A sheet of SnSe was studied in hybrid DFT (HSE06), where its EA equals 3.31 eV.
Within DFT-PBE, TiFePdSi2 in I-4m2 is found to have a formation energy of -0.46 eV/atom.
Within PET-OMat-S+D3(BJ) (machine-learned potential), cubic In3GaN4 in P-43m (biaxially strained by +3.6% in the (110) plane) is found to have an average volume per atom of 15.3 Å^3/atom.
monoclinic NaLi7O4 in Cm (biaxially strained by +1% in the (010) plane) was studied in DFT-PBE, where its average volume per atom equals 9.6 Å^3/atom.
Within SevenNet-0 (machine-learned potential), Rb2PtC2 in P-3m1 is found to have a bulk modulus B of 28 GPa.
Within PET-MAD-S 1.6 (machine-learned potential), rhombohedral SiGe in R3m (under biaxial strain of +2.4% in the (0001) plane, other dimensions fixed) is found to have a softest optical mode frequency at q = 0 (negative if unstable) of 104.1 cm⁻¹.
orthorhombic CoMnVS4 in Imma was studied in MACE-MPA-0 (machine-learned potential), where its bulk modulus B equals 72 GPa.
Ba2BiTaO6 in C2/m (-1% biaxial strain in the (001) plane) was studied in DFT-PBEsol, where its unit-cell parameter a equals 10.29 Å, its lattice constant b equals 5.949 Å, its unit-cell parameter c equals 6.106 Å, its crystal density equals 8.210 g cm⁻³, its average distance from each atom to its closest neighbor equals 2.159 Å and its min. Bi–1NN distance equals 2.334 Å.
Within PBE+D3(BJ), trigonal Ag2ZnIn2S5 in P3m1 (under biaxial strain of +4.5% in the (0001) plane, other dimensions fixed) is found to have a density of states N(E) averaged over approximately EF ± 0.4 eV of 0.342 states/eV per atom, an elastic strain energy of 25.25 meV atom⁻¹ and an average in-plane stress (tensile positive) of 3.173 GPa.
trigonal In3GaSe4 in P3m1 was studied in DFT (LDA) (remark: doubtful: it includes the strain energy of another functional's geometry), where its formation energy equals -0.49 eV/atom.
Within optB88-vdW, monoclinic W2Sn2SeTe7 in Pm is found to have a formation energy of 0.00 eV/atom.
4H-SiC in P63mc (-2.4% uniaxial strain along [0001]) was studied in DFT-PBEsol, where its average transverse strain equals 0.253 %.
orthorhombic CoNi3B2 in Fmm2 (ε_[001] = -2%, uniaxial) was studied in PET-OMat-S (machine-learned potential), where its elastic strain energy equals 3.907 meV atom⁻¹ and its uniaxial tensile stress (negative in compression) equals -7.255 GPa.
As measured, ZnSiO3 (phase not stated) has a formation enthalpy of -294.6 kcal/mol (298 K). Within DFT-PBE, ilmenite-type zinc metasilicate in R-3 (remark: doubtful: it includes the strain energy of another functional's geometry) is found to have a formation energy of -2.06 eV/atom.
trigonal Na3BrI2 in P-3m1 was studied in GW (G₀W₀@PBE), where its computed E_gap equals 5.31 eV.
Within HSE06@PBE, tetragonal Ga2AlP3 in I-4m2 (biaxially strained by +1% in the (110) plane) is found to have a computed minimum vertical band gap of 2.512 eV.
A sheet of WSeTe (+0.75% uniaxial strain along a shortest lattice vector) was studied in CHGNet 0.3.0 (machine-learned potential) (remark: without LO-TO splitting), where its top zone-centre optical mode equals 237 cm⁻¹.
Within DFT (LDA), hexagonal WMoS4 in P-6m2 (biaxially strained by +1% in the (0001) plane) is found to have an average volume per atom of 17.1 Å^3/atom.
orthorhombic AgCuIn2Se4 in Aem2 was studied in PBEsol+D3(BJ) (remark: doubtful: it includes the strain energy of another functional's geometry), where its total energy with respect to the I-4-ordered phase equals 30.07 meV atom⁻¹.
Within DFT (LDA), orthorhombic Ag5InSnSb in Pmm2 is found to have a softest optical mode frequency at q = 0 (negative if unstable) of 47.55 cm⁻¹.
Experiment gives La2O2Te (I4/mmm) a volume of 22.13 Å³/atom (diffraction). tetragonal La2O2Te (lanthanum oxytelluride) in I4/mmm was studied in DFT-PBEsol, where its average volume per atom equals 21.6 Å^3/atom.
Within DFT (r2SCAN), hexagonal Ag2CuIn in P-6m2 (at 4 gigapascals) is found to have an average volume per atom of 16.8 Å^3/atom.
As measured, unstrained InGaO3 (β-Ga2O3 type, C2/m) has a band gap of 3.3 eV (approximate). Within HSE06@PBE, monoclinic InGaO3 in C2/m (biaxially strained by +1.6% in the (001) plane) is found to have a computed minimum vertical band gap of 3.156 eV.
Within DFT-PBE, Ce2ZnZrO6 in Fm-3m is found to have a crystal density of 6.606 g cm⁻³, an average distance from each atom to its closest neighbor of 2.192 Å, a unit-cell parameter a of 8.122 Å and a mean distance d_avg of the 6 nearest atoms from the Zn site of 2.019 Å.